CoAgTl₂F₆ in No. 225
functional: DFT-r2SCAN
theoretical density: 7.56 g cm⁻³
ΔE vs. competing phases: -24 meV atom⁻¹
E_coh: 3.65 eV/atom

HgF2 in I41/amd
functional: DFT-r2SCAN
mean atomic volume: 19 Å³ per atom
expt.: HgF2 (Fm-3m): volume = 14.17 Å³/atom (diffraction)

TaFe₃Ca₄O₁₂ in No. 2, double counting: following, kelvin: 600
functional: PBEsol+DMFT at 600 K, paramagnetic
DMFT band gap in the paramagnetic phase: 0.9 eV
largest long-lived local moment along one axis in paramagnetic DMFT: 4.6 μ_B
largest equal-time local moment along one axis in DMFT: 4.63 μ_B

Be₃Cu₂Se₄ in No. 115
functional: DFT-r2SCAN
mean atomic volume: 17 Å³ per atom